DFT results

Crystal	Symmetry	Method	Theoretical band gap [eV]	lab value
KSrTaS4	P21/m	HSE06	3.4	-
C4H3KN2O2S	P2/c	r2SCAN+rVV10	3.4	-
CaNb2O3(PO4)2	C2/c	GW (G0W0@r2SCAN)	4.8	-
PdPaBr6	C2/m	HSE06	1.9	-
CoIrSi	P4/nmm	r²SCAN	0.0	-
ZnTa2O6	P321	r²SCAN	3.6	ZnTa2O6 (Pbcn): band gap = 4.36 eV
CaMnSi2O6	C2/c	HSE06	4.6	-
KNa2PuI6	R3	r2SCAN+rVV10	1.1	-
PdSb2F12	P-1	HSE06	2.9	-
GdY3V4O16	C222	HSE06	4.5	-
C16H10F4O2S2	C2/c	HSE06	3.5	-
CoTi3V2(PO4)6	P1	HSE06	1.7	-
La2NiPN	P21/m	HSE06	0.0	-
Y3CmS6	P21/m	HSE06	2.0	-
Eu3CrO6	Cmc21	r²SCAN	0.0	-
GdFeO3-type BiMnO3	-	HSE06	1.6	BiMnO3 (monoclinic distorted perovskite, C2/c): band gap = 0.9 eV (powder, soft X-ray emission and absorption)
Ba3SbAs	P21/c	HSE06	1.2	-
SrSb2O6	P63/mcm	r²SCAN	3.6	SrSb2O6 (P-31m): band gap = 5.0 eV (powder, optical)
Na3Ca2PaO6	C2/m	r²SCAN	3.9	-
AlTe	R-3m	HSE06	1.6	-
Li2TlRhF6	C2/c	HSE06	4.2	-
HfNI	Pmmn	HSE06	2.6	-
Tl3NiCl6	P21/c	r2SCAN+U+rVV10	0.0	-
Au5GeBi	P4/mmm	HSE06	0.0	-
K5BrCl4	C2/m	HSE06	6.1	-
Y3Ga5HfO14	P321	HSE06	5.5	-
Fr2PdC2	P-3m1	r²SCAN	1.9	-
Ca2La2CuTi3O12	P4/mmm	HSE06	1.9	-
Sr3AlN3	P63/m	HSE06	1.4	-
Rb6GeBr8	R-3	HSE06	4.5	-
C14H14Cl4O	P-1	HSE06	5.0	-
Ag3InTiSe4	P-43m	HSE06	2.1	-